Simulation summary

| crystal | space group | system | theory | remark | highest zone-center phonon frequency [cm⁻¹] | experiment |
|---|---|---|---|---|---|---|
| Co1 Cu4 Fe1 Ta2 | Cmmm | - | PET-OMat-S (machine-learned potential) | without LO-TO splitting | 252 | - |
| Ge1 Mg4 Se5 | I4/m | +1.5% equibiaxial strain in (001), other strain components zero | DFT-r2SCAN | without LO-TO splitting | 214 | - |
| Ag2 Hg1 S1 Sn1 Te3 | Cm | at p = 2 GPa | DFT-r2SCAN | without LO-TO splitting | 319 | - |
| Cu1 F4 Mg1 | P21/c | with the lattice vectors of MgAgF4 | DFT-r2SCAN | without LO-TO splitting | 523 | - |
| titanium monosulfide (TiS) | P63/mmc | -1.6% equibiaxial strain in (10-10) | DFT-HSE06 | without LO-TO splitting | 371 | - |
| Fe1 Ga2 Te4 | P-42m | [001] axis strained uniaxially by -2.4% | DFT-PBEsol | not the ground state; without LO-TO splitting | 234 | - |
| Cu2 Hg1 Pb1 S4 | I-42m | - | WC | without LO-TO splitting | 299 | - |
| K3 Na1 Se4 Zr1 | P-43m | - | WC | without LO-TO splitting | 269 | - |
| Ag1 Mo3 | Pm-3n | - | WC | without LO-TO splitting | 236 | - |
| InGa7Sb8 | R3m | - | DFT-PBEsol | without LO-TO splitting | 219 | - |
| Pd1 Se3 Te3 Ti2 | R3 | with the lattice vectors of PdPt2Te3Se3 | rVV10 | without LO-TO splitting | 226 | - |
| Ca1 Pb1 Se2 | R-3m | - | DFT-r2SCAN | without LO-TO splitting | 198 | - |
| Ge2 Sn3 | R3m | +4.5% equibiaxial strain in (0001), other strain components zero | DFT-PBEsol | without LO-TO splitting | 202 | - |
| H2 Se1 Sr2 | I4/mmm | - | AM05 | without LO-TO splitting | 915 | - |
| Cd1 S2 Sc1 | R-3m | with the lattice vectors of MgScS2 | DFT-HSE06 | without LO-TO splitting | 333 | - |
| cubic perovskite potassium tantalate | - | - | DFT-r2SCAN | without LO-TO splitting | 531 | highest zone-centre phonon 546 cm⁻¹ (single crystal, 300 K, hyper-Raman scattering) |
| C1 In1 Mo1 Ta1 | P-6m2 | - | PET-MAD-S 1.6 (machine-learned potential) | without LO-TO splitting | 630 | - |
| Co2GaAl | P4/mmm | - | PET-OMAD-S (machine-learned potential) | without LO-TO splitting | 359 | - |
| Ni1 V1 | Cmmm | - | DFT-PBEsol | without LO-TO splitting | 308 | - |
| rutile GeO2 | P42/mnm | - | rigid-ion Morse (force field) | without LO-TO splitting | 974 | highest zone-centre phonon 873 cm⁻¹ (rutile-type, 300 K, micro-Raman spectroscopy) |
| KRbPdO2 | C2/m | - | MACE-MPA-0 (machine-learned potential) | without LO-TO splitting | 427 | - |
| Au2 Hg1 S3 Si1 Te1 | Cm | - | DFT-PBEsol | without LO-TO splitting | 495 | - |
| Be1 Ca3 N2 O1 | P4/mmm | - | DFT-PBEsol | without LO-TO splitting | 1227 | - |
| rubidium telluride (Rb2Te) | P4/nmm | - | DFT-PBEsol | without LO-TO splitting | 104 | - |